First-principles data

crystal  symmetry  system  functional  remark  result  lab value
Na₈Mg₉Al₆SiP₁₆  No. 8  -  the study of doping limits (r2SCAN, against HSE06's band edges)  -  n-type doping limit below the conduction-band bottom 0.93 eV; p-type doping limit above the valence-band top 0.78 eV; lower doping limit 0.78 eV  -
Ba₃La₅Ga₁₂  No. 187  -  r2SCAN+rVV10  -  formation energy -0.70 eV per atom  -
Rh₄InSn₃  No. 146  -  r2SCAN  -  shear modulus 54 GPa; Young's modulus 145 GPa  -
FeBe₂  No. 156  -  r2SCAN  -  density 4.66 g/cm³; energy above competing phases 74 meV/atom; cohesive energy 4.25 eV/atom; states at Fermi level 0.31 per eV per atom  FeBe2 (P63/mmc): density = 4.632 g/cm³ (X-ray density)
Ba3Ca3Au2Si  P-62m  -  r2SCAN  -  formation energy -0.49 eV per atom  -
BaCu₃Ni₄(P₂O₇)₄  No. 3  -  r2SCAN+U  -  net magnetic moment 0.02 μB per atom  -
AcWN₃ (112̄0) surface  No. 161  -  r2SCAN  -  surface energy 1.32 J/m²  -
ErGa  Cmcm  -  r2SCAN  -  formation energy -0.74 eV per atom  -
Co3PtCu2  P-3m1  -  r2SCAN  -  bulk modulus 199 GPa  -
Sr2NF  R-3m  (0001) surface  r2SCAN  -  surface energy 0.57 J/m²  -
dicalcium aluminosilicate  No. 4  -  PBEsol ΔSCF, scaled to measurement  -  estimated energy of Ce³⁺'s lowest 4f-5d absorption 3.37 eV  -
Ni(BF₄)F  No. 82  -  r2SCAN+U+rVV10  the magnetic order is undecided  largest atomic moment 1.75 μB; magnetisation 0.31 T; lead of parallel spins over the best other order 0.0 meV per magnetic atom  -
Ca₃LaO₄ (100) surface  No. 221  -  r2SCAN  -  surface energy 0.61 J/m²  -
lithium bismuthate  No. 56  -  r2SCAN  -  shear modulus 57 GPa; Young's modulus 143 GPa  -
LiAl₂AsS₂  No. 119  germanium replacing arsenic  r2SCAN+rVV10, against HSE06's band edges  -  defect's donor level, below the conduction-band bottom 2.24 eV; defect's acceptor level, above the valence-band top 1.27 eV; defect's deepest level, from the nearer band edge 1.27 eV; peak of the defect's emission 1.10 eV; defect's classical barrier to capture 0.71 eV  -
FeNi₂  No. 63  -  r2SCAN  -  net magnetic moment 1.42 μB per atom  FeNi2 (alloy, Fm-3m): saturation moment per atom = 1.444 μB (2 K, SQUID)